At the r2SCAN+rVV10 level, Ba3Sr4O7 [Immm] shows a volume of 18.7 Å³/atom. According to vdW-DF-cx, Hf₈TaTe₇Se₃₂ [C2/m] has a volume of 25.6 Å³/atom. At the r2SCAN+U level, alpha-Mn₂GeO₄ shows a volume of 12.2 Å³/atom. According to DFT (r2SCAN), CoIr₃ [I4/mmm] has a volume of 13.6 Å³/atom. At the hybrid DFT (HSE06) level, Ho₃CuSnS₇ [P6₃] shows a volume of 21.0 Å³/atom. According to DFT (r2SCAN), ScTaO4 [Pbcn] has a volume of 11.5 Å³/atom. According to r2SCAN+D4, 1T-TiSe2 [P-3m1] has a volume of 22.3 Å³/atom. In the lab, it shows a volume of 21.80 Å³/atom (diffraction). According to HSE06+D3, chalcopyrite CdGeAs₂ has a volume of 24.2 Å³/atom. According to DFT (r2SCAN), BSe [R-3m] has a volume of 17.1 Å³/atom. At the r2SCAN+rVV10 level, Ba₅Zn₆ [Cmmm] shows a volume of 32.3 Å³/atom. According to DFT (r2SCAN), Ti2Ni-type Mg₂Pd has a volume of 18.1 Å³/atom. According to DFT (r2SCAN), Cu₂MoO₄ [P-1] has a volume of 12.4 Å³/atom. At the DFT (r2SCAN) level, CaAu₂Ga [Pnma] shows a volume of 20.3 Å³/atom. According to DFT (r2SCAN), NiFeV4O12 [P2/m] has a volume of 11.1 Å³/atom. At the DFT-PBEsol level, Y4Ge3 [I-43d] shows a volume of 23.8 Å³/atom. According to DFT (r2SCAN), Hf₂Ni₂Si₃ [Cmcm] has a volume of 14.3 Å³/atom.